First-principles data

LDA run on 1T-tantalum disulphide finished: V/N = 17.7 Å³ per atom [experimental value: TaS2 (Fmm2): volume = 35.06 Å³/atom (diffraction)]
r²SCAN run on Ni4GeSi (space group P4/mmm, No. 123) finished: V/N = 12.7 Å³ per atom
MACE-MPA-0 (machine-learned potential) run on SmCoGe (space group P4/nmm, No. 129) finished: V/N = 19.4 Å³ per atom
MACE-MPA-0 (machine-learned potential) run on HfZrAl3 (space group C2, No. 5), m/n superlattice, m = 4, n = 4 finished: V/N = 18.3 Å³ per atom
PET-OMat-S (machine-learned potential) run on CdInBiSe (space group R3m) finished: V/N = 35.3 Å³ per atom
PBEsol run on Sc2AlGaN4 (space group Pm, No. 6), m/n superlattice, m = 3, n = 3 finished: V/N = 12.3 Å³ per atom
r²SCAN run on LaPt2Ga2 (space group P4/nmm, No. 129) finished: V/N = 19.5 Å³ per atom
r²SCAN run on Pt2Cu3Au3 (space group P2/m, No. 10), m/n superlattice, m = 1, n = 1 finished: V/N = 14.8 Å³ per atom
PBEsol run on Ce2NiZn3 (space group Pmm2, No. 25) finished: V/N = 18.5 Å³ per atom
MACE-MPA-0 (machine-learned potential) run on LuTi2Ir2 (space group I4/mmm) finished: V/N = 19.0 Å³ per atom
HSE06 run on WCo4Pt (space group F-43m, No. 216) finished: V/N = 12.9 Å³ per atom
r²SCAN run on W2IrPt (space group P2/m, No. 10), m/n superlattice, m = 4, n = 4 finished: V/N = 15.1 Å³ per atom
r²SCAN run on Cu2C2N2SeS (space group Pc), 2 + 2 superlattice finished: V/N = 18.2 Å³ per atom
r²SCAN run on Zr8TeSe2S (space group P2/m, No. 10), m/n superlattice, m = 2, n = 2 finished: V/N = 22.2 Å³ per atom
PET-OMat-S (machine-learned potential) run on UCo2Ni2Sn (space group Imm2, No. 44), m/n superlattice, m = 1, n = 1 finished: V/N = 14.2 Å³ per atom
MACE-MPA-0 (machine-learned potential) run on Zr2SnPt (space group Amm2), 3 + 3 superlattice finished: V/N = 21.4 Å³ per atom
rVV10 run on CdI2-type silicon(IV) sulfide finished: V/N = 18.7 Å³ per atom [experimental value: SiS2 (I-42d): volume = 21.34 Å³/atom (diffraction)]
SevenNet-0 (machine-learned potential) run on SrNiRuSiGe (space group P-4m2, No. 115), m/n superlattice, m = 2, n = 2 finished: V/N = 18.5 Å³ per atom
SevenNet-0 (machine-learned potential) run on monoclinic Cu2SiS3 finished: V/N = 17.7 Å³ per atom
PET-OMat-S (machine-learned potential) run on CoPdSi2 (space group P21) finished: V/N = 12.6 Å³ per atom
optB88-vdW run on Zn2VS4 (space group I-4) finished: V/N = 20.7 Å³ per atom
PBEsol run on Zn2STe (space group I-42d, No. 122) finished: V/N = 23.2 Å³ per atom
HSE06 run on In2SeS (space group P4/mmm), 1 + 1 superlattice finished: V/N = 23.7 Å³ per atom
HSEsol run on MgP2 (space group I4122, No. 98) finished: V/N = 21.0 Å³ per atom
PBEsol run on orthorhombic palladium monogermanide finished: V/N = 15.8 Å³ per atom [experimental value: volume = 15.75 Å³/atom (diffraction)]
r²SCAN run on K2AlInSb2 (space group Cm, No. 8), m/n superlattice, m = 1, n = 1 finished: V/N = 34.7 Å³ per atom
SevenNet-0 (machine-learned potential) run on CaCdO2 (space group P4/mmm), 1 + 1 superlattice finished: V/N = 13.9 Å³ per atom
PBEsol run on AuInGeSe2S2 (space group C2), 3 + 3 superlattice finished: V/N = 23.6 Å³ per atom
PET-OMat-S (machine-learned potential) run on Mo6MgCd (space group P-4m2), 2 + 2 superlattice finished: V/N = 16.3 Å³ per atom
PBEsol run on Ta2Te2Se3S3 (space group Pm, No. 6), m/n superlattice, m = 1, n = 1 finished: V/N = 22.8 Å³ per atom
MACE-MPA-0 (machine-learned potential) run on Cd4SeTe3 (space group R3m, No. 160) finished: V/N = 35.1 Å³ per atom
HSE06 run on HfZrO4 (space group Pm), 1 + 1 superlattice finished: V/N = 11.2 Å³ per atom